MACE-MPA-0 (machine-learned potential) run on MoFeCoGe (F-43m) finished: formation energy = 0.0 eV per atom
r²SCAN run on AlScY2N4 (C2/m) finished: average volume per atom = 12 A^3/atom
MN15-L run on MnKC3N3 (Fm-3m) finished: magnetic moment = 0.1 Bohr magnetons per atom
r2SCAN+SOC run on La3Ru2Pb3 (C2/m) finished: average volume per atom = 27 A^3/atom
r²SCAN run on NiGe2 (C2/m) finished: shortest Ni nearest-neighbor distance = 2.407 Å
r²SCAN run on V5Nb (P-3m1), +1% uniaxial strain parallel to [0001] finished: average transverse strain = -0.411 %
MS-PBEl run on CdBaS2O8 (R-3) finished: average electron effective mass = 0.65 mₑ
HSE06 run on Sr2NiO3Cl (P4/nmm) finished: formation energy = -2.2 eV per atom
PET-MAD-S 1.6+D3(BJ) (machine-learned potential) run on C6Cl4S4 (P21/c) finished: average volume per atom = 20 A^3/atom
PBEsol run on rutile-type CrO2 (remark: not the ground state) finished: magnetic moment = 0.0 Bohr magnetons per atom [lab value: saturation moment per atom = 0.667 μB (0 K)]
DSH run on SiO2 (P21/c) finished: calculated E_g = 10.9 eV [lab value: SiO2 (quartz, P3121): band gap = 9.0 eV (approximate)]
PET-MAD-S 1.6 (machine-learned potential) run on Hg5Mg2STe6 (Cm) finished: B_0 = 39 GPa
HSE06 run on Fe2Cu2Sr3O5Se2 (I4/mmm) finished: maximum local spin moment = 4.201 Bohr magnetons [lab value: ordered moment = 3.6 μB (for Fe, 2 K, neutron powder diffraction)]
vdW-DF-cx run on In2YLaO6 (P4/mmm) finished: average electron effective mass = 0.67 mₑ
PBEsol+D3(BJ) run on C6H4ClNO (P21) finished: calculated smallest direct gap = 0.616 eV
PET-MAD-S 1.6 (machine-learned potential) run on Al4AgCo3 (P4/mmm), under 3 GPa finished: average volume per atom = 12 A^3/atom
HSE06 run on SnCd2GeP2Sb2 (C2) finished: calculated E_g = 0.4 eV
PBEsol run on Co2RbSe2 (I4/mmm) finished: average volume per atom = 20 A^3/atom
PBEsol run on Zr3CdC2 (P63/mmc) finished: formation energy = -0.7 eV per atom
PBEsol run on CuCoIrTi (F-43m) finished: B_0 = 223 GPa
HSE06 run on Ag6Pt (I4/mmm) (remark: doubtful: it includes the strain energy of another functional's geometry) finished: formation energy = 0.0 eV per atom
DSH run on Ti4SrBa5O14 (Amm2), +1% uniaxial strain parallel to [001] finished: calculated E_g = 4.4 eV
r²SCAN run on CaAuZn (Pnma) finished: formation energy = -0.7 eV per atom
HSE06 run on Ag2V3 (I4/mmm) finished: formation energy = 0.2 eV per atom
MGGAC run on Pb2Cs4Cl4IBr3 (Amm2) finished: reflectance R at λ = 589 nm = 8.726 %, refractive index at 589 nm = 1.839, extinction coefficient at 589 nm = 0.000, refractive index at 193 nm = 1.688
MACE-MPA-0 (machine-learned potential) run on Pt3Pd2In (Fddd) finished: average volume per atom = 16 A^3/atom
HSE06+D3(BJ) run on C6H4ClNO2 (P1) (remark: without LO-TO splitting) finished: highest optical phonon frequency at Γ = 3249 1/cm
r2SCAN+rVV10 run on TiZrSe2Te2 (P-3m1) finished: formation energy = -1.2 eV per atom
HSE06 run on Pb2ZnBeAs4 (Fmm2) finished: calculated E_g = 0.0 eV
LDA+SOC run on HfTiAsB (P63mc) finished: mean density of states in a window of roughly ±0.2 eV centred on E_F = 0.340 states/eV per atom
r²SCAN run on PbCu2BeSe4 (C2) finished: calculated E_g = 0.0 eV
PBEsol run on TiRb2F5 (P4/mmm) finished: mean density of states in a window of roughly ±0.2 eV centred on E_F = 0.285 states/eV per atom, spin polarization near the Fermi level = 100 %, maximum local spin moment = 0.795 Bohr magnetons